First-principles data

We ran PBEsol on HfZrSi2O8 (space group I-4) (-1% uniaxial strain along [001]) and found that its atomic volume is 9.7 Å³ per atom. We ran PET-OMat-S (machine-learned potential) on AlSc3N4 (space group Pmmm) and found that its atomic volume is 10.8 Å³ per atom. When GeS (space group R3m) is calculated with PET-OMat-S (machine-learned potential), the atomic volume is 21.1 Å³ per atom. In the lab, GeS (Pnma) shows a volume of 20.54 Å³/atom (diffraction). When Pb₂NiWO₆ (space group Fm-3m) is calculated with SevenNet-l3i5 (machine-learned potential), the atomic volume is 13.1 Å³ per atom.